DFT results

According to r²SCAN, LaZnIn [P6₃mc, no. 186] has a formation energy per atom of -0.60 eV/atom.
At the r2SCAN+rVV10 level, CoIn₂Se₄ [I4̄, no. 82] shows a formation energy per atom of -0.57 eV/atom.
At the r2SCAN+rVV10 level, CsTl₂IF₂ [P2₁/m, no. 11] shows a formation energy per atom of -1.84 eV/atom.
According to r²SCAN, Mg₄NiBi [C2/c, no. 15] has a formation energy per atom of -0.15 eV/atom.
At the r²SCAN level, BaPd₃ [R3̄m, no. 166] shows a formation energy per atom of -0.51 eV/atom.
At the r²SCAN level, ZrMnZn₁₁ [C2/m, no. 12] shows a formation energy per atom of -0.15 eV/atom.
At the r²SCAN level, CaPd₃Te [P2₁/m, no. 11] shows a formation energy per atom of -0.61 eV/atom.
According to r²SCAN, SrAg2Zn3 [P6/mmm] has a formation energy per atom of -0.22 eV/atom.
According to r²SCAN, orthorhombic perovskite HoGaO₃ has a formation energy per atom of -3.04 eV/atom.
At the r²SCAN level, BaPbSi₃O₉ [P6̄c2, no. 188] shows a formation energy per atom of -2.67 eV/atom.
According to r2SCAN+rVV10, Y4AlSe2 [Cmcm] has a formation energy per atom of -1.30 eV/atom.
According to r2SCAN+rVV10, RbCa₂PuCl₈ [P2/m, no. 10] has a formation energy per atom of -2.57 eV/atom.
At the r²SCAN level, CrNi [P4/mmm, no. 123] shows a formation energy per atom of 0.00 eV/atom.
When PtS2 (P-3m1) is measured, the formation enthalpy is -108.8 kJ/mol. According to r2SCAN+rVV10, PtS₂ [Pbca, no. 61] has a formation energy per atom of -0.37 eV/atom.
At the r2SCAN+rVV10 level, K₃Sc₃HfTe₈ [R3̄m, no. 166] shows a formation energy per atom of -1.38 eV/atom.
At the r2SCAN+rVV10 level, LiTl₄Np₃Te₈ [R3̄m, no. 166] shows a formation energy per atom of -0.87 eV/atom.
According to r²SCAN, Pt₇InB₂ [C222, no. 21] has a formation energy per atom of -0.36 eV/atom.
According to r²SCAN, Sr₂MgGa₂ [P4/mbm, no. 127] has a formation energy per atom of -0.32 eV/atom.
At the r2SCAN+rVV10 level, C30H18N6 [P-1] shows a formation energy per atom of 0.12 eV/atom.
According to r²SCAN, Na3Cr2TiSe6 [C2/m] has a formation energy per atom of -1.19 eV/atom.
According to r²SCAN, Hg₇P₆Br₄ [P2₁/c, no. 14] has a formation energy per atom of -0.30 eV/atom.
At the r²SCAN level, NaYNiH6 [F-43m] shows a formation energy per atom of -0.40 eV/atom.
At the r²SCAN level, Sr2Te3O8 [C2/c] shows a formation energy per atom of -1.86 eV/atom.
At the r²SCAN level, Nb₅W₄ [I4/mmm, no. 139] shows a formation energy per atom of -0.04 eV/atom.
Experimentally, LaOF (R-3m) has a formation enthalpy of -1211 kJ/mol (powder, 298 K, oxide melt drop solution calorimetry). According to r²SCAN, tetragonal LaOF [P4/nmm, no. 129] has a formation energy per atom of -4.16 eV/atom.
At the r²SCAN level, LaRh₂Zn₃ [P6/mmm, no. 191] shows a formation energy per atom of -0.57 eV/atom.
According to r2SCAN+U+rVV10, NaFe₃Br₉ [Cc, no. 9] has a formation energy per atom of -0.78 eV/atom.
According to r2SCAN+U+rVV10, Cs2WBr4F2 [I4/mmm] has a formation energy per atom of -1.84 eV/atom.
According to r2SCAN+rVV10, C13H13F3N2O2 [P-1] has a formation energy per atom of -0.38 eV/atom.
At the r2SCAN+U level, BiNiRhO₆ [P4₂nm, no. 102] shows a formation energy per atom of -0.98 eV/atom.
According to r²SCAN, Mg₂MoB₆ [P6/mmm, no. 191] has a formation energy per atom of -0.32 eV/atom.
At the r²SCAN level, Sc3Al [P63/mmc] shows a formation energy per atom of -0.29 eV/atom.